Computed values

SevenNet-0 (machine-learned potential) gives CaBi2ZrO6 in R3 a volume of 15.5 Å^3/atom.
r2SCAN+D3(BJ) predicts that W2S3Se in R3m (under biaxial strain of -3.6% in the (0001) plane) has a strain energy Es of 47.30 meV per atom and a direction-averaged in-plane stress σip (positive for tension) of -11.97 GPa.
hybrid DFT (HSE06) predicts that CsBH2F2 in Imm2 has a calculated Eg of 6.58 eV.
DFT (r2SCAN) gives CuZr in Cm (-4.5% uniaxial deformation along [001]) an average DOS within approximately ±0.2 eV of the Fermi level of 0.896 states/eV per atom, a strain energy Es of 8.045 meV per atom and a uniaxial stress σ (positive in tension) of -3.215 GPa.
PET-OMAD-S (machine-learned potential) predicts that InGaPAs in Pmm2 has a volume of 24.0 Å^3/atom.
DFT (r2SCAN) predicts that PdAl3Bi3 in I4mm has a crystallographic density Dx of 8.558 g/cc, a mean distance to the closest neighbouring atom of 2.853 Å, a cell parameter a of 3.419 Å, a unit-cell edge length c of 27.02 Å and an average distance from the Al site to its first coordination shell of 2.917 Å.
DFT (r2SCAN) gives Ti5Cu3Ga2 in P3m1 a cell parameter a of 2.854 Å, a unit-cell edge length c of 21.63 Å, a crystallographic density Dx of 6.197 g/cc and a mean distance to the closest neighbouring atom of 2.672 Å.
DFT (PBEsol) gives Cu2ZnPbSe4 in I-42m a volume of 23.4 Å^3/atom.
DFT (r2SCAN) gives Cu3Au-type PtNi3 ([110]–[001] shear strain: +2.4%) a net magnetization of 0.70 μB per atom. In the lab, unstrained PtNi3 (Cu3Au type, Pm-3m) shows a saturation moment per atom of 0.415 μB (0 K, ordered state).
PET-OMAD-S (machine-learned potential) predicts that Ga3Al5N7P in P3m1 has a modulus of rigidity (Hill average) of 88.79 GPa, a VRH Young's modulus of 226.2 GPa, a single-crystal elastic constant C11 of 288.9 GPa, a single-crystal elastic constant C12 of 114.4 GPa, a single-crystal elastic constant C13 of 94.95 GPa and a single-crystal elastic constant C33 of 311.8 GPa.
LC-ωPBE gives SrCaW2O8 in I-4 a calculated lowest direct band-gap energy E_dir of 11.58 eV.
DFT (PBEsol) predicts that Zr2FePd in P4/mmm (parallel spin alignment) has a cell parameter a of 3.181 Å, a unit-cell edge length c of 6.633 Å, a crystallographic density Dx of 8.531 g/cc and a mean distance to the closest neighbouring atom of 2.760 Å.
r2SCAN+SOC gives hcp nickel in P6_3/mmc ([0001]–[1-100] shear strain: +2.25%) an average DOS within approximately ±0.2 eV of the Fermi level of 1.513 states/eV per atom, a maximum site-projected spin moment of 0.717 Bohr magnetons and a largest magnitude of the atomic orbital moment μL of 0.053 Bohr magnetons. As measured, unstrained Ni (Fm-3m) has an ordered moment of 0.62 μB (for Ni, neutron scattering).
DFT (PBEsol) predicts that Ni3GeSe4 in Pc has an average DOS within approximately ±0.4 eV of the Fermi level of 0.736 states/eV per atom, a maximum zone-centre vibrational frequency of the computational cell of 269.8 1/cm and an energy relative to the ordered I-42m structure of 22.46 meV per atom.
DFT (PBEsol) predicts that Ir2RhTe8 in P-1 has a ΔEf of -0.31 eV/atom.
DD-RSH-CAM gives YHCl2 in P6_3/mmc (under uniaxial strain of +1% in the [1-100] direction, other dimensions fixed) a calculated Eg of 6.58 eV.
DFT (PBEsol) gives Pb3S2Te in P-3m1 (P-3m1 order with 17% unlike pairs) a volume of 28.0 Å^3/atom.
MACE-MPA-0 (machine-learned potential) predicts that RuPd3Ge2Si2 in P4mm (under biaxial strain of -0.75% in the (001) plane) has a volume of 14.7 Å^3/atom.
DFT (PBEsol) predicts that ZnGeN2 (zinc germanium nitride) in R-3m (remark: without LO-TO splitting) has a maximum zone-center phonon frequency (no LO-TO splitting) of 868 1/cm. As measured, ZnGeN2 (Pna21) has a highest zone-centre phonon of 785.9 cm⁻¹ (single crystal, polarized micro-Raman).
SevenNet-0 (machine-learned potential) predicts that ZrTaNb in P3m1 (-1.2% biaxial strain in the (0001) plane) has a volume of 19.5 Å^3/atom.
MACE-MPA-0 (machine-learned potential) gives Cd2HgSe3 in Imm2 a modulus of rigidity (Hill average) of 12.75 GPa, a VRH Young's modulus of 34.46 GPa, a Poisson's ratio νH in the Hill approximation of 0.351, a longitudinal sound speed in the polycrystalline material of 3.043 km s⁻¹, a transverse elastic wave velocity in the polycrystal of 1.458 km s⁻¹ and a θD from elastic constants of 156.2 K.
DFT (r2SCAN) predicts that Zr6NiSe2 in P-62m has an average DOS within approximately ±0.2 eV of the Fermi level of 0.556 states/eV per atom.
hybrid DFT (HSE06) gives Li2UF8 in I4/mmm a volume of 12.6 Å^3/atom.
DFT (r2SCAN) predicts that Pb3HgZnS5 in R3m has an electron band mass of 0.58 mₑ.